crystal  space group  experiment  functional  V/N [A^3/atom]
KIrSi  P4/nmm  -  r2SCAN+rVV10  23
TiVGe  I4/mmm, no. 139  -  revTPSS  15
ThN  Pm-3m, no. 221  ThN (Fm-3m): volume 17.01 Å³/atom (diffraction)  r2SCAN  15
Y2Zn2O5  P21/c  -  r2SCAN  14